First-principles data

Q: What does HSE06 hybrid DFT give for Pt2P3S (P-1)?
A: The theoretical bandgap is 1.2 eV.

Task: estimate the r²SCAN+U result for triclinic Li₄MoO₅ (P1̄).
Answer: theoretical bandgap 3.2 eV

Task: estimate the HSE06 hybrid DFT result for kesterite Cu2CdGeS4 (I-4).
Answer: theoretical bandgap 1.6 eV
In experiments on Cu2CdGeS4 (wurtz-stannite, Pmn21), the band gap is 2.0 eV (300 K, average or recommended value).

Q: What does r2SCAN meta-GGA give for orthorhombic Ra₂AuTl (Pmma)?
A: The theoretical bandgap is 0.0 eV.

Task: estimate the DD-r²SCANH with spin-orbit coupling result for tetragonal CsInF₄ (P4/mmm).
Answer: theoretical bandgap 9.8 eV

Q: What does HSE06 hybrid DFT give for hexagonal LiSrSb (P6₃/mmc)?
A: The theoretical bandgap is 1.4 eV.

Q: What does HSE06 hybrid DFT give for orthorhombic MgCdSn₂O₆ (Amm2)?
A: The theoretical bandgap is 3.0 eV.

Task: estimate the r2SCAN meta-GGA result for tetragonal SrCdAsH (P4/nmm).
Answer: theoretical bandgap 1.5 eV

Task: estimate the HSE06 hybrid DFT result for monoclinic zirconium oxide.
Answer: theoretical bandgap 5.2 eV
In experiments on it, the band gap is 5.5 eV.

Q: What does r2SCAN meta-GGA give for tetragonal ferrous oxide (P4/nmm)?
A: The theoretical bandgap is 0.0 eV.

Q: What does r²SCAN+rVV10 give for hexagonal ThPdBi (P6̄2m)?
A: The theoretical bandgap is 0.0 eV.

Task: estimate the DD-r²SCANH with spin-orbit coupling result for Cs2S2O3·H2O (C2/m).
Answer: theoretical bandgap 7.4 eV

Task: estimate the rev-vdW-DF2 result for (HF)(NF3) (P21).
Answer: theoretical bandgap 6.3 eV

Task: estimate the r2SCAN meta-GGA result for tetragonal dihafnium silicide (I4/mcm).
Answer: theoretical bandgap 0.0 eV

Task: estimate the HSE06 hybrid DFT result for trigonal Mg₄HgO₅ (P3m1).
Answer: theoretical bandgap 2.5 eV

Task: estimate the r²SCAN+D4 result for triclinic SbNTeO₇ (P1).
Answer: theoretical bandgap 2.6 eV